formula & space group & system & lab value & theory & remark & result \\
\hline
Ga₃AlSb₄ & Amm2 & uniaxial strain ε = +1% along [010] & - & DFT (LDA) & - & longest Ga bond length in the first coordination shell 2.640 Å; mean strain normal to the load axis -0.250 % \\
Cd2AsCl & P3m1 & at 6 GPa & - & PBE+D3(BJ) & - & lowest optical phonon frequency at Γ (imaginary shown as negative) -25.37 cm-1 \\
GaAl₃O₆ & R32 & R32 configuration, 38% heteroatomic pairs & - & DFT-PBE & - & energy relative to the R3 ordering 1.868 meV/atom \\
W₂S₃Se & - & freestanding sheet & - & DFT-PBEsol & doubtful & ionization potential 5.37 eV \\
Na₂CuP & Cmcm & - & volume 20.05 Å³/atom (diffraction) & DFT-PBEsol & - & volume 19.2 A^3/atom \\
Ti₂Co₃Al₃ & P-4m2 & -0.75% (001) biaxial strain & - & DFT-PBE & - & lattice parameter a 3.666 Å; lattice parameter c 7.879 Å; volumetric mass density 5.543 g/cm³; mean distance to the closest neighbouring atom 2.594 Å; shortest Ti–neighbor distance in the first coordination shell 2.592 Å; longest Ti bond length in the first coordination shell 2.748 Å \\
geikielite (magnesium metatitanate) & R-3 & - & - & DFT-PBE & doubtful & orientationally averaged effective hole mass (harmonic average) 2.375 m_e \\
KLaZrTiO₆ & I-4 & -1.5% (001) biaxial strain & - & DFT-PBEsol & - & volume 12.4 A^3/atom \\
RuNiGe & P63/mmc & - & - & PET-OMat-S (machine-learned potential) & - & lowest optical phonon frequency at Γ (imaginary shown as negative) -107.1 cm-1 \\
wurtzite beryllia & P6₃mc & uniaxial strain ε = +1.6% along [0001] & unstrained BeO (P63mc): electronic permittivity 2.95 (square of refractive index) & DFT-PBE & - & mean electronic dielectric constant ε∞ 3.101 \\
CuFeSeTe & R3m & - & - & PET-OMat-S (machine-learned potential) & - & elastic constant C44 30.29 GPa; Poisson's ratio (Hill) 0.333; longitudinal sound velocity vl (polycrystalline) 3.691 km/s; vt (polycrystal) 1.849 km/s; elastic-constant Debye temperature TD 232.2 K \\
ZrTiNb₂N₄ & R3m & +2% (0001) biaxial strain & - & DFT-PBEsol & doubtful & strain energy per atom 11.79 meV/atom \\